With r²SCAN, we obtain for Co6Pd3C [Fmmm] a compression modulus of 190 GPa.
Calculations on Fe4Os [Fmmm] with r²SCAN yield a compression modulus of 207 GPa.
Calculations on SmBiO4 [P21/c] with r²SCAN yield a compression modulus of 154 GPa.
With r²SCAN, we obtain for LiMnNi4Ga2 [Pmmm] a compression modulus of 134 GPa.
Calculations on Fe2W2O9 [Cmc21] with r2SCAN+U yield a compression modulus of 26 GPa.
Calculations on GaO [Pnnm] with r2SCAN+rVV10 yield a compression modulus of 36 GPa.
When S (orthorhombic, Fddd) is measured, the bulk modulus is 7.7 GPa. Calculations on S [Pnnm] with r2SCAN+D4 yield a compression modulus of 10 GPa.
With r²SCAN, we obtain for Ba6AuScHf2Ge2O18 [I4/mmm] a compression modulus of 167 GPa.
Calculations on Mn3B [I-4] with r²SCAN yield a compression modulus of 133 GPa.
Calculations on YSbO4 [P2/c] with r²SCAN yield a compression modulus of 121 GPa.
Calculations on Co3GaC [Pm-3m] with r²SCAN yield a compression modulus of 220 GPa.
Calculations on CoPd2F6 [P42/mnm] with r2SCAN+U yield a compression modulus of 104 GPa.
With r²SCAN, we obtain for CoSe2 [Pnma] a compression modulus of 95 GPa.
Calculations on olivine-type Mg2GeS4 with r²SCAN yield a compression modulus of 58 GPa.
Calculations on Mg8VO9 [I4/mmm] with r²SCAN yield a compression modulus of 170 GPa.
With r²SCAN, we obtain for ScCrC2 [P63/mmc] a compression modulus of 190 GPa.
Calculations on ScIrTe [F-43m] with r²SCAN yield a compression modulus of 133 GPa.
In experiments on SiO2 (amorphous, fused silica), the bulk modulus is 37 GPa (approximate value). With r2SCAN+rVV10, we obtain for SiO2 [I-43m] a compression modulus of 20 GPa.
With r2SCAN+rVV10, we obtain for Mg2Al2C2S [R-3m] a compression modulus of 123 GPa.
Calculations on AgCu2AsS4 [Pmn21] with r²SCAN yield a compression modulus of 73 GPa.
In experiments on ZrO2 (phase not stated), the bulk modulus is 212 GPa. With r²SCAN, we obtain for ZrO2 [P42/nmc] a compression modulus of 188 GPa.
Calculations on Fe2TeI3 [Cm] with r2SCAN+U+rVV10 yield a compression modulus of 19 GPa.
With r2SCAN+rVV10, we obtain for Fr3RaPt2PbSb3 [Pm] a compression modulus of 21 GPa.
Calculations on TiNb2O3 [P4/mmm] with r2SCAN+U yield a compression modulus of 249 GPa.
Experiment gives Bi2O3 (alpha, monoclinic, P21/c) a bulk modulus of 85.4 GPa (powder, 300 K, high-pressure synchrotron XRD). With r²SCAN, we obtain for Bi2O3 [P42] a compression modulus of 19 GPa.
Experimentally, CaTe (Fm-3m) has a bulk modulus of 42 GPa (rock-salt). Calculations on rock-salt CaTe [Fm-3m] with r²SCAN yield a compression modulus of 40 GPa.
With r²SCAN, we obtain for ZrTi2Co [P4/mmm] a compression modulus of 119 GPa.
With r²SCAN, we obtain for Sr3Er2Ru12O36 [R-3m] a compression modulus of 112 GPa.
With r²SCAN, we obtain for KFeO2 [I-42d] a compression modulus of 60 GPa.
With r²SCAN, we obtain for Th8PaNi18Ir27 [P6/mmm] a compression modulus of 237 GPa.
With r²SCAN, we obtain for NbMn6Al6Si8 [C2] a compression modulus of 121 GPa.
With r²SCAN, we obtain for Sr5CaRu3H18 [Imm2] a compression modulus of 54 GPa.